First-principles data

We ran PET-OMat-S (machine-learned potential) on tetragonal LiY2Cu2 (P4/mbm) and found that its bulk modulus is 56 GPa.
We ran r²SCAN on hexagonal MoCr2AlC2 (P63/mmc) and found that its bulk modulus is 163 GPa.
We ran rVV10 on C32H34N2O2Se2 (P-1) and found that its bulk modulus is 13 GPa.
When monoclinic PtAu3Pd3Al (C2/c) is calculated with EAM (force field), the bulk modulus is 153 GPa.
When tetragonal Fe4Co3Mn (I4/mmm) is calculated with MACE-MPA-0 (machine-learned potential), the bulk modulus is 180 GPa.
We ran GGA-PBEsol on LaPt4Ag (F-43m) and found that its bulk modulus is 181 GPa.
We ran MACE-MPA-0 (machine-learned potential) on Sr4TiGeO8 (Cmmm) and found that its bulk modulus is 124 GPa.
We ran MACE-MPA-0 (machine-learned potential) on CoPtPd2 (Pmmm) and found that its bulk modulus is 191 GPa.
When Lu4FeZn3 (P4/mmm) is calculated with GGA-PBEsol, the bulk modulus is 82 GPa.
When tetragonal Fe2SnSi (P4/mmm) (in the unit cell of Fe2GaSi) is calculated with MACE-MPA-0 (machine-learned potential), the bulk modulus is 359 GPa.
We ran PET-MAD-S 1.6 (machine-learned potential) on cubic YWF6 (Fm-3m) and found that its bulk modulus is 92 GPa.
In the lab, As (R-3m) shows a bulk modulus of 41.2 GPa (single crystal, single-crystal X-ray diffraction in helium at room temperature). We ran rev-vdW-DF2 on cubic arsenic (As) (Pm-3m) and found that its bulk modulus is 80 GPa.